Computed values

r2SCAN+rVV10//rev-vdW-DF2 predicts that the H₂* + F* -> HF* + H* step on the W(110) slab (remark: the same calculation in rev-vdW-DF2 missed its lab check) has an Ea relative to separately adsorbed reactants of 0.93 eV. LAK on r2SCAN geometries gives a Ga atom (bonded to 5 O; 3.93 Å from the defect) at interstitial H (charge -1; as a hydroxyl; nearest metals In at 2.4 Å, In at 2.5 Å, In at 2.8 Å, In at 2.9 Å and In at 2.9 Å) in In-Ga-Zn oxide (amorphous, 4:1:1 metal atomic ratio) (remark: such values missed their lab check; a learned potential made the glass; it may ionize in a larger cell; metals trap two of the electrons, and in HSE06 such forms are almost never as stable as charge +1; includes a lasting rearrangement of the glass; the sign means little, as η is near 1) a ⁷¹Ga C_Q of -16.3 MHz. LC-ωPBE-D3(BJ)/SMD//B3LYP-D4 with no outer waters gives the aqueous conversion of [Au(C2H5NO2)(OH)(H2O)2]²⁺ (square planar, singlet, ligand bound by 1 amine N, protonated at carboxyl O) to [Au(C2H5NO2)(OH)(H2O)]²⁺ (square planar, singlet, ligand bound by 1 amine N and 1 carboxyl O, protonated at carboxyl O) (balanced by liquid water; ligand, in any protonation state: glycinate) (remark: not checked against measurements) a Gibbs energy change under standard-state conditions at 25 °C of -3.4 kJ/mol. r2SCAN (VASP) predicts that Sc on In's site at the intrinsic stacking fault on (111) in InAs (space group F-43m) (charge 0, relative to its site in the bulk) (remark: not checked against measurements) has a segregation energy in a hexagonally stacked layer 0.4 Å from the fault centre towards the cation face of -0.068 eV, a site energy E_site in hexagonal (ABA) stacking at a distance of 3.1 Å from the central plane of the fault in the anion-face direction of -0.048 eV, a site energy at 4.0 Å from the fault center toward the cation face (cubic stacking) of -0.028 eV and a site energy at 11.1 Å from the fault center toward the cation face (cubic stacking) of 0.000 eV. DFT (r2SCAN) gives a self-supporting film (orientation (110), thickness 0.73 nm) of Au (space group Fm3̄m) (5-atomic-layer film with current flowing along [11̄0] at 300 K) (remark: not checked against measurements) a ballistic conductance per unit width at E − EF = -0.2 eV of 8.73 G₀/nm, a ballistic conductance per unit width at E − EF = -0.1 eV of 8.88 G₀/nm, a ballistic conductance per unit width at E − EF = +0.1 eV of 8.98 G₀/nm and a ballistic conductance per unit width at E − EF = +0.2 eV of 9.12 G₀/nm. DFT-PBEsol predicts that Al2Y (space group Fd-3m) has a unit cell dimension a of 7.8065 Å. As measured, Al2Y (Fd-3m) has a = 7.863 Å (powder XRD). RPBE gives the exchange of a host Zr atom with a neighboring Zr vacancy in ZrAl (space group Cmcm) (migration path of 3.36 Å, initial-to-final site vector (0.5, -0.18, 0.5) in crystal coordinates) (remark: not checked against measurements) a migration energy Em of 1.42 eV. rev-vdW-DF2 predicts that the reaction Ir(CH2CHCHCH2)(Cp)* + H* → Ir(CH2CHCHCH2)* + CpH* on Ir(211) (remark: the barrier may be far too high, as the path may not begin at the reactant's lowest pose; DFT didn't follow the whole path) has an Ir-C bond length in the transition state (breaking bond) of 2.13 Å, a length of the forming C-H bond in the transition state of 3.59 Å, an imaginary frequency of the transition state (magnitude, rigid slab) of 91 cm-1, a net Bader charge of the adsorbate at the transition state of -0.11 e and a ZPE correction to the forward barrier of -0.03 eV. DFT (r2SCAN) gives the Al_Ru + H_i defect complex in Ru (space group P6₃/mmc) (2.02 Å pair in a 96-site cell, 4 host atoms common to both first shells, H–Ru coordination number 5) a closest H-Ru contact of 1.90 Å. rev-vdW-DF2 predicts that a single Ti atom adsorbed on the bare (001) surface of W₂N in the tetragonal β-Mo₂N structure (remark: the adatom is metastable, as it's lower once it enters or rearranges the surface; the surface is metastable, as it has a lower form) has an adatom–N bond length (shortest) at the most stable site of 1.92 Å, an adatom z coordinate at its ground-state site, with the clean surface's topmost atom at z = 0 of 1.52 Å, a Bader charge at the lowest-energy site of 0.85 e and an adatom local spin magnetic moment, magnitude, by Hirshfeld analysis at the energetically most favorable site of 0.00 μB. rev-vdW-DF2//r2SCAN+rVV10 predicts that the ligand transfer O* + SOCl2 → O-SOCl* + Cl*, which hands Cl to a top Zr atom (originally bonded to 6 O) on clean (1̄11)-oriented slab of monoclinic ZrO₂ (1.33 nm² surface cell) (remark: not checked against measurements; the ligand ends on another atom) has an energy change from the separated reactants to the product of -2.71 eV. LAK on r2SCAN geometries gives a Ga atom (bonded to 4 O; 3.52 Å from the defect) at an O vacancy holding two H (charge 0; as two H on metals; the missing O was bonded to 1 Ga and 3 Zn; nearest metals Zn at 2.0 Å, Zn at 2.1 Å, Ga at 2.6 Å, Zn at 2.8 Å and Zn at 3.3 Å) in In-Ga-Zn oxide (amorphous, 1:3:6 metal atomic ratio) (remark: such values missed their lab check; a learned potential made the glass) a ⁷¹Ga C_Q of -13.7 MHz. r2SCAN-D4//ωB97X-D3(BJ) gives the product complex of the gas-phase ligand exchange Rh(C2H4)2(acac) + Al(CH3)3 → Rh(C2H4)2(CH3) + Al(acac)(CH3)2 (singlet; acac: acetylacetonate) (remark: not checked against measurements) a 298 K enthalpy referenced to the isolated reactants of -148.9 kJ/mol. rev-vdW-DF2 predicts that AlBr2 adsorbed on Al/Sc-terminated Al3Sc(111) has a q_Bader(ads) of -0.59 e, a change in work function due to adsorption of one adsorbate per 1.16 nm² of 0.45 eV and a highest harmonic vibrational frequency of the adsorbate of 424 cm-1. LAK on r2SCAN geometries predicts that an O atom (bonded to 1 In, 1 Ga and 1 Zn at 1.82 to 2.11 Å) in underdense amorphous InGaZnO₄ of density 5.53 g/cm³ (no defects, quench #8) (remark: such values missed their lab check; a learned potential made the glass) has a ¹⁷O quadrupole coupling constant (C_Q) of 5.29 MHz. DFT (LDA) gives perovskite SrTiO3 with 1 Mg for Ti and 2 La for Sr in 8 formula units (lowest arrangement found, stress-free, space group P1, pseudocubic axes a ≤ b ≤ c) (remark: the same calculation in PBEsol on the r2SCAN+rVV10 structure missed its lab check) an electronic dielectric constant along a of 5.93, a b-axis optical permittivity of 5.89 and an optical dielectric constant along the c axis of 5.97. r2SCAN+rVV10 predicts that polar Pca2₁ ZrO₂ containing Be on 3.12% of cation sites together with compensating O-site vacancies on 1.56% of O sites ((111) film, εxx = εyy = +2%, single SQS cell (Zr₃₁BeO₆₃)) has an average Bader charge of Be of 1.76 e, an average Bader charge of Zr of 2.69 e and an average Bader charge of O of -1.35 e. HISS gives W replacing In, plus added H, near the interface of an amorphous Al₂O₃ layer on amorphous In₃GaZn₂O₈ (depth in a-In₃GaZn₂O₈ = 2.5 Å, relative to interface 1) (remark: one site in one model; includes a wider rearrangement of the stack; its depth differs with its charge; not checked against measurements) a binding energy of H relative to a free H atom (positive if bound), Fermi level at the VBM of amorphous In₃GaZn₂O₈ of 6.44 eV, an energy required to remove the H atom to a free atom, with the Fermi level at midgap of amorphous In₃GaZn₂O₈ of 4.85 eV and a binding energy Eb referenced to an isolated H atom, positive for a bound state, for the Fermi level at the conduction band minimum of amorphous In₃GaZn₂O₈ of 2.94 eV. transition-state theory on rev-vdW-DF2//r2SCAN+rVV10 predicts that the reaction NH2* + aniline → NHPh* + NH3 on a-Si₃N₄ with 4.3 NH₂/nm² and 4.3 NH/nm² (10 Pa gas pressure, 1.16 nm² cell) (remark: this method missed its lab check on sticking probabilities; its edge-sharing tetrahedra may be unusually reactive; one patch of a glass that a learned potential made; the adsorbed and transition states count from slightly different forms of the surface; the slab has a lower form; with estimated vibrations) has an Arrhenius activation energy at 250 °C, relative to the adsorbed state of 1.67 eV and a decadic logarithm of the rate coefficient in s⁻¹ for reaction out of the adsorbed state at 250 °C of -4.5. DFT-PBEsol gives Cl-for-Al substitution at the CSL interface of RuAl(110) and TiN(111) (N-terminated) (solute coverage 1 atom per 1.64 nm², 13:21 coincidence cell, 11.3° rotation, TiN strained 1.7% and -1.2%) (remark: the same calculation in r2SCAN missed its lab check; an idealized interface, with no sites tried inside the TiN) a Rice-Wang change in work of separation per solute atom, solute on the TiN fracture surface (negative if embrittling) of -0.80 eV. PBE0-D3(BJ) gives gaseous AuMe(N2) a magnitude of the dipole moment of 1.92 D, an E_HOMO of -7.23 eV, a calculated H-L gap of 5.49 eV, an E_ZPE of 114.5 kJ/mol, a standard absolute molar entropy, 298 K of 316 J/(mol K) and a harmonic frequency of the strongest IR band of 2431 cm-1. transition-state theory on HSE06-D3(BJ)//r2SCAN+rVV10 predicts that WCl5 adsorbed on a full inhibitor layer of acetic acid (bound by AcOH + OH* → C2H3O2* + H2O; 3.4 per nm²) on a-SiO₂ with an OH site density of 4.1 sites/nm² (10 Pa gas pressure, 1.45 nm² cell) (remark: not checked against measurements; one patch of a glass that a learned potential made; the slab has a lower form; with estimated vibrations) has a log10 of the equilibrium site occupancy (fraction of sites) by the intact molecule at 400 °C, neglecting reactions of -4.3. HSE06 on r2SCAN geometries gives β-Ga2O3 (C2/m) with La on 4.17% of the Ga sites (1.6×10²¹ cm⁻³) (periodic array of neutral dopants, site beside 6 O, at the undoped r2SCAN lattice, site symmetry m, no spin-orbit coupling) (remark: not checked against measurements) a conduction-band velocity normalised to the undoped value, after correction for supercell folding, at the energy to which one electron per dopant would fill the band of 1, a conduction-band unfolding weight at the nominal Fermi energy for one electron per impurity of 91 %, a La-projected weight of the conduction band at the EF expected for one electron per dopant of 0.6 % and a projection of the pristine host conduction band onto the atom the dopant replaces, at the Fermi energy assuming one electron per dopant of 2.1 %. r2SCAN-D4//ωB97X-D3(BJ) gives the gas-phase reaction WCl5 + Si(NH2)4 → W(NH2)Cl4 + SiCl(NH2)3 (second reactant: a molecular model of an amino group; surface modeled: silicon nitride) (remark: not checked against measurements; another of the model's groups binds in the highest saddle, which may lie too low; strong spin-orbit coupling is left out) a H(TS) − H(separated reactants) at 298 K on the doublet (S = 1/2) surface of -18.6 kJ/mol.